lanthanum platinum silicide LaPt2Si2 in No. 139 by WC → calculated band gap Eg 0.0 eV; vs lab value: LaPt2Si2 (CaBe2Ge2 type, P4/nmm): band gap = 0 eV (a metal, no gap)
HgPdO2 in Pmna by PBE → minimum optical phonon frequency ω_min at the Γ point (imaginary modes negative) -93.08 cm^-1
Nb2Ti2Se5Te3 in No. 6 by r²SCAN+D3(BJ) → formation energy from the elements -0.9 eV per atom
potassium mercury phosphide K4HgP2 in No. 166 by SevenNet-l3i5 (machine-learned potential) → average volume per atom 37 Å³/atom; vs lab value: volume = 35.78 Å³/atom (diffraction)